Simulation summary

We ran r2SCAN on B3C2Y2 [Cmmm] and found that its theoretical energy band gap is 0.0 eV.
We ran HSE06 on a random mixed crystal of Cu2Cd0.4Zn0.6GeTe4 [I-42m] and found that its theoretical energy band gap is 0.5 eV.
When a random mixed crystal of MgTa0.214Bi1.786O6 [P4_2/mnm] is calculated with HSE06, the theoretical energy band gap is 1.3 eV.
We ran r2SCAN on Ca4O6Ru [R-3c] and found that its theoretical energy band gap is 0.5 eV.
We ran r2SCAN on NbO2 [C2/m] and found that its theoretical energy band gap is 0.0 eV. In experiments on NbO2 (I41/a), the band gap is 0.88 eV.
When a random alloy of In0.756Ga0.244As [F-43m] is calculated with HSE06, the theoretical energy band gap is 0.6 eV.
When a random mixed crystal of Ti0.975Ce0.025O2 [Pbca] is calculated with HSE06, the theoretical energy band gap is 3.9 eV.
When a random alloy of CaSn0.875Zr0.125O3 [Pnma] is calculated with HSE06, the theoretical energy band gap is 4.5 eV.
We ran HSE06 on a random mixed crystal of Sb1.5In0.5S3 [Pnma] (remark: The cell didn't keep the structure that is given, since its atoms moved up to 1.0 Å from their sites, the atoms of one kind of site moved 0.91 Å together and it was strained by 12%, so its values are those of a distorted form) and found that its theoretical energy band gap is 1.9 eV.
When Ca3O8V2 [C2/m] is calculated with r2SCAN, the theoretical energy band gap is 3.9 eV. In experiments on Ca3O8V2 (R3c), the band gap is 3.55 eV (powder, UV-vis diffuse reflectance).
When a random mixed crystal of Gd0.5Ca0.5TiO3 [Pnma] is calculated with HSE06, the theoretical energy band gap is 1.2 eV.
We ran HSE06 on a random mixed crystal of Gd0.5Ho1.5Ti2O7 [Fd-3m] (remark: 4f levels left out) and found that its theoretical energy band gap is 4.5 eV.